DFT results

r²SCAN run on Co2Ge2Pd(100) [P4/mbm, tetragonal], 13.6 Å film (remark: doubtful) finished: magnetic moment per atom = 0.22 μ_B/atom
GGA-PBEsol run on Au2Mg3Zn2(110) [Cmmm, orthorhombic], 11.9 Å film finished: density of states within about 0.2 eV of the Fermi energy = 0.364 states/eV per atom
r²SCAN run on Ni3Si [Pm-3m], Zn substituting for Ni, 1 in 24 finished: a-axis lattice constant = 3.475 angstrom, mean distance between the dopant and its 12 nearest neighbours = 2.484 angstrom, relative change in mean atomic volume = 0.921 %
GGA-PBEsol run on CaMg2S3 [Immm], (010) surface, 8.1 Å film finished: surface formation energy = 0.45 J/m²
HSEsol run on MoRu2Ni, (100) film, about 8 Å thick ({11-20} on the underlying hexagonal axes), with Pt for the outermost Ni finished: WF = 4.68 eV
LDA run on AlGa3P3Sb [P3m1, trigonal], nickel dopant on a gallium site (site 2 of 6), 1 in 18 finished: largest single-site spin moment (m_max) = 0.437 μ_B
HSE06 run on C3Lu4 [I-43d, cubic] finished: formation energy = -0.43 eV per atom
HSE06 run on Ba2F6Mg, (100) surface slab, about 8 Å thick (on the ordered crystal's own axes), with H for the outermost F finished: calculated direct band gap = 4.428 eV
optB88-vdW run on C5Hf2NbTa2(001) [I4/mmm, tetragonal], 11.2 Å film (remark: doubtful) finished: WF = 3.87 eV
HISS run on CoMo2W2 [Cm, monoclinic] finished: calculated Eg = 0.00 eV
LDA run on Ga6Ir2Rh [P-3m1, trigonal] finished: density of states within about 0.4 eV of the Fermi energy = 0.424 states/eV per atom
GGA-PBEsol run on NbRh [Pmma, orthorhombic], cadmium dopant on a rhodium site (site 2 of 2), 8.33% Cd finished: density of states within about 0.4 eV of the Fermi energy = 0.860 states/eV per atom
HISS+SOC run on Sb5ScSe3Te6 [P1, triclinic] finished: calculated width of the largest electronic gap close to EF = 0.711 eV, calculated electronic gap between occupied and empty levels = 0.711 eV
GGA-PBEsol run on BaO6Ta2 [P-31m, trigonal] finished: C33 = 93.34 GPa, C44 = 30.84 GPa, Hill-averaged Poisson ratio = 0.324, polycrystalline P-wave velocity = 4.540 km/s, speed of sound (shear waves, polycrystal) = 2.317 km/s, θD^el = 310.3 K
r²SCAN run on GaKSe2(001) [C2/c, monoclinic], 10.7 Å film finished: VBM depth below vacuum = 5.59 eV
r2SCAN+rVV10 run on Co2Cu3Ti3(10-10) [P-62m, hexagonal], 16.8 Å film finished: density of states within about 0.2 eV of the Fermi energy = 0.706 states/eV per atom
r2SCAN+SOC run on InScZn(10-10) [P-62m, hexagonal], 19.7 Å film finished: density of states within about 0.2 eV of the Fermi energy = 0.676 states/eV per atom
r²SCAN run on TiNiZnIn [F-43m], (110) surface, 8.7 Å film finished: mean nearest-neighbour distance = 2.564 angstrom, vertical distance between the film's topmost and bottommost nuclei = 7.521 angstrom, smallest interatomic separation = 2.450 angstrom
MEAM (force field) run on Co4FeNi3(11-20) [R3m, rhombohedral], 3.7 Å film finished: surface formation energy = 2.07 J/m²
r²SCAN run on CoHfSi3 [Cmmm, orthorhombic] finished: V/N = 14.6 Å³/atom
HSE06 run on Au4Cu5Zn [C2/m], (110) surface, 11.2 Å film (remark: doubtful: it includes the strain energy of another functional's geometry) finished: surface formation energy = 1.26 J/m²
HSE06 run on GeMgN2(110) [I-42d, tetragonal], 8.3 Å film finished: VBM depth below vacuum = 6.09 eV
GGA-PBEsol run on FeMnSi(10-10) [P-62m, hexagonal], 10.9 Å film finished: density of states within about 0.2 eV of the Fermi energy = 0.875 states/eV per atom, spin polarisation near the Fermi level = -0.80 %, largest single-site spin moment (m_max) = 3.151 μ_B
optPBE-vdW run on C3GeSi3Sn(010) [Amm2, orthorhombic], 6.9 Å film finished: WF = 4.90 eV
SevenNet-0 (machine-learned potential) run on Ag5F4S [I4/m, tetragonal] finished: formation energy = -0.82 eV per atom
TASK run on Na2PtS2 [Cmc21, orthorhombic] finished: calculated Eg = 1.82 eV
GGA-PBEsol run on CsK2Sb [Fm-3m], Ra substituting for Cs, 1 in 8 (remark: doubtful) finished: ΔE_sub = 0.70 eV
LDA run on Sn2Te3 [R-3m, rhombohedral] finished: V/N = 30.3 Å³/atom
SevenNet-l3i5 (machine-learned potential) run on Cl2IK [C2/c, monoclinic] finished: V/N = 40.0 Å³/atom [measured: Cl2IK (P21/c): volume 33.47 Å³/atom (diffraction)]
r²SCAN run on AtFPb, antimony dopant on a lead site in a sheet, 1 in 8 finished: a-axis lattice constant = 4.260 angstrom, height difference Δz between the highest and lowest atoms = 6.522 angstrom, mean distance between the dopant and its 4 nearest neighbours = 3.098 angstrom, relative variation of the area per atom = 1.045 %
LDA run on H3HgP [P21/m, monoclinic], ultrathin sheet, 1 layer finished: VBM depth below vacuum = 5.66 eV
vdW-DF-C09 run on CaIrO3 [Cmcm] finished: density of states within about 0.4 eV of the Fermi energy = 0.529 states/eV per atom